Simulation summary

[HISS] VTi₂Si₂ (P4/mbm): mean density of states in a window of roughly ±0.2 eV centred on EF = 0.309 states/eV per atom
[PBEsol+DMFT] NbCo2Pt (Fm-3m): largest long-lived d-shell local moment in the paramagnetic state = 0.713 μ_B, maximum short-time (τ = 0) d-shell moment = 1.754 μ_B, mass enhancement m*/m = 2.165
[PET-OMAD-S (machine-learned potential)] Pb₃MgS₂Se₂ (R-3m): average volume per atom = 24.8 Å^3/atom
[HSE06] HfNi2Ge (P63/mmc): mean density of states in a window of roughly ±0.2 eV centred on EF = 0.509 states/eV per atom
[LDA] Br₃F (Cmc2₁), under an applied pressure of 4 GPa: average volume per atom = 20.9 Å^3/atom
[LDA] AlSc₆N₇ (Immm), ε_biax = +0.8% in the (001) plane (remark: doubtful: the gap is so narrow that the bands may be crossed or inverted): calculated Eg = 0.04 eV
[PBEsol] Hf3Ir2Cu (P4/mmm) (remark: without LO-TO splitting): highest Γ-point phonon frequency = 163 cm^-1
[r2SCAN] CdPb₃Se₂Te₂ (R3m): calculated Eg = 0.85 eV
[GFN1-xTB (tight binding)] RuO₂ (P4₂/mnm), +1.5% axial strain in the [100] direction: average volume per atom = 10.6 Å^3/atom [experiment: unstrained RuO2 (P42/mnm): volume = 10.46 Å³/atom (diffraction)]
[HSE06] rutile SnO₂ (P4₂/mnm), +1.2% axial strain in the [001] direction: calculated Eg = 2.71 eV [experiment: unstrained SnO2 (rutile, P42/mnm): band gap = 3.8 eV (powder, UV-vis-NIR diffuse reflectance)]
[sX-LDA] SbRh₃ (Pm-3m): mean density of states in a window of roughly ±0.2 eV centred on EF = 0.263 states/eV per atom, mean Fermi speed = 5.315 10⁵ m/s
[r2SCAN] KBrCl2 (R-3m), +3% shear strain between [1-100] and [0001]: static dielectric constant = 6.1
[PBEsol] BiSbO₃ (Pna2₁), +1.5% axial strain in the [100] direction (remark: without LO-TO splitting): highest Γ-point phonon frequency = 633 cm^-1
[HSE06] V₂MoC₂ (R-3m), keeping the TiV₂C₂ lattice: mean density of states in a window of roughly ±0.2 eV centred on EF = 0.547 states/eV per atom
[TM] ScTlF₆ (R-3), uniaxial strain ∥ [0001]: +3.6%, transverse dimensions constant: energy difference ΔE with respect to the unstrained lattice = 2.377 meV atom⁻¹, uniaxial normal stress (compression negative) = 2.632 GPa
[r2SCAN] MnRb₂F₄ (I4/mmm): highest Gamma-point phonon wavenumber of the calculated cell = 469.9 cm^-1
[r2SCAN] TaPdAl (I4mm): enthalpy of formation = -0.56 eV per atom
[r2SCAN] Heusler Co2MnSb (Fm-3m): average volume per atom = 13.3 Å^3/atom
[GAM] CdI2-type VI₂, uniaxial strain ∥ [1-100]: +3%, transverse dimensions constant: magnetic moment = 1.00 Bohr magnetons per atom
[PBEsol] Rh₂GeSb (Pmc2₁): Debye characteristic temperature from elastic data = 357.5 K
[HSE06] InAl₃Mg₂Se₈ (R-3m) (remark: doubtful): orientationally averaged effective hole mass (harmonic average) = 1.133 mₑ
[MACE-MPA-0 (machine-learned potential)] RuNi2Si3 (P4/mmm) (remark: without LO-TO splitting): highest Γ-point phonon frequency = 334 cm^-1
[HSE06] Gd3Cu2AgO6 (C2/m) (remark: doubtful): orientationally averaged effective hole mass (harmonic average) = 3.329 mₑ
[LDA] Al₄TeSeS₂Br₄ (P1): orientationally averaged effective hole mass (harmonic average) = 1.225 mₑ
[r2SCAN] TaAu5 (C2/m), at 12 GPa (remark: without LO-TO splitting): highest Γ-point phonon frequency = 179 cm^-1
[r2SCAN] TaBiBa₄O₈ (Cmmm) (remark: doubtful): orientationally averaged effective hole mass (harmonic average) = 0.671 mₑ
[MACE-MPA-0 (machine-learned potential)] tetragonal PdO, +1% axial strain in the [001] direction: energy difference ΔE with respect to the unstrained lattice = 0.455 meV atom⁻¹, uniaxial normal stress (compression negative) = 1.121 GPa
[PBEsol] Nb₂TaCN₂ (Amm2): bulk modulus B0 = 327 GPa
[Stillinger-Weber (force field)] Zn₄CdSeTe₄ (R3m): C44 = 21.59 GPa, Hill-averaged Poisson ratio = 0.319, isotropic aggregate VP = 3.822 km s⁻¹, polycrystalline transverse sound velocity = 1.969 km s⁻¹, Debye characteristic temperature from elastic data = 215.7 K
[vdW-DF] Pt₃Rh (Pm-3m) (remark: without LO-TO splitting): highest Γ-point phonon frequency = 183 cm^-1
[PBEsol] Heusler InPd₂Hf: bulk modulus B0 = 165 GPa
[r2SCAN] half-Heusler PtScSb, -3% (110) biaxial strain, out-of-plane dimension fixed: average nearest-neighbor distance = 2.679 angstrom, d_min(Sc–first shell) = 2.678 angstrom, longest Sc–neighbour distance in the first coordination sphere = 2.718 angstrom